{"compound": "anatase hafnium oxide", "system": "scandium-for-hafnium substitution (ScHf), 1 of 10 replaced", "method": "TPSS", "total magnetic moment per cell [μB]": 1, "largest local magnetic moment (spin contribution) [μB]": 0.079}
{"compound": "MnPt2Ni9", "space_group": "P2/m", "method": "PBE", "D(E) averaged from about 0.4 eV below to about 0.4 eV above E_F [states/eV per atom]": 1.341, "spin polarization near the Fermi level [%]": -35.87, "largest local magnetic moment (spin contribution) [μB]": 3.226}
{"compound": "TiTaV2O8", "space_group": "P2/m", "method": "r2SCAN", "magnetic moment [μB/atom]": 0.2}
{"compound": "Ba2WReO6", "space_group": "Fm-3m", "system": "neutral Ba vacancy, 30-atom cell", "method": "PBEsol", "D(E) averaged from about 0.4 eV below to about 0.4 eV above E_F [states/eV per atom]": 0.379}
{"compound": "SrLaSi4", "space_group": "P2/c", "method": "MACE-MPA-0 (machine-learned potential)", "Hill-averaged shear modulus G_H [GPa]": 33.87, "Young's modulus (Voigt–Reuss–Hill average) [GPa]": 87.11, "highest Γ-point phonon frequency of the simulation cell [cm^-1]": 366.5, "SrSi2–LaSi2 mixing energy (I41/amd endmembers as reference) [meV per atom]": 20.84}
{"compound": "(010)-oriented IrPd2 surface", "space_group": "Cmmm", "system": "film thickness 5.8 Å", "method": "PBEsol", "D(E) averaged from about 0.2 eV below to about 0.2 eV above E_F [states/eV per atom]": 1.723}
{"compound": "C (carbon)", "space_group": "Fmmm", "method": "r2SCAN+rVV10", "length of lattice vector a [Å]": 2.455, "lattice parameter b [Å]": 4.252, "lattice parameter c [Å]": 6.747, "crystal density [g cm⁻³]": 2.265, "average nearest-neighbor distance [Å]": 1.417, "average layer spacing d_avg [Å]": 3.374, "measured": "a = 2.456, b = 4.254, c = 6.696 Å (diffraction, on the paper's own axes); C (pyrolytic graphite, P63/mmc): density = 2.2 g/cm³ (298 K)"}
{"compound": "ScIn2AlN4", "space_group": "Pmmm", "method": "MACE-MPA-0 (machine-learned potential)", "remark": "doubtful: the cell and its end members may not have kept one structure", "Sc3AlN4–In3AlN4 mixing energy (Pmmm endmembers as reference) [meV per atom]": 39.33}
{"compound": "WSTe", "space_group": "R3m", "system": "two-dimensional crystal, 2 monolayers", "method": "PBE+D3(BJ)", "cleaving energy [J/m²]": 0.8}
{"compound": "Nb3B2", "space_group": "P4/mbm", "method": "PET-OMAD-S (machine-learned potential)", "E_form [eV per atom]": -0.7}
{"compound": "ZrWCS", "space_group": "P-6m2", "method": "PBEsol", "length of lattice vector a [Å]": 3.298, "lattice parameter c [Å]": 11.69}
{"compound": "ScInO3", "space_group": "R3c", "method": "PBEsol", "E_form [eV per atom]": -2.6}
{"compound": "MoSiC2", "space_group": "P3m1", "method": "r2SCAN+rVV10", "D(E) averaged from about 0.2 eV below to about 0.2 eV above E_F [states/eV per atom]": 0.285, "mean Fermi velocity ⟨v_F⟩ [10⁵ m/s]": 3.668}
{"compound": "GeSi2N4", "space_group": "P21/m", "system": "neutral silicon antisite on the germanium site (SiGe), 28-atom supercell", "method": "GLLB-SC", "theoretical largest energy gap near the Fermi level [eV]": 5.547, "theoretical E_LUMO − E_HOMO [eV]": 5.547}
{"compound": "Li2Cu2SeTe", "space_group": "P4mm", "system": "arsenic-for-tellurium substitution (AsTe), 1 of 4 replaced", "method": "r2SCAN", "ΔE_sub [eV]": 0.4}
{"compound": "TaNbAsP", "space_group": "Imm2", "system": "germanium-for-arsenic substitution (GeAs), 1 of 9 replaced", "method": "PET-MAD-S 1.6 (machine-learned potential)", "ΔE_sub [eV]": 0.7}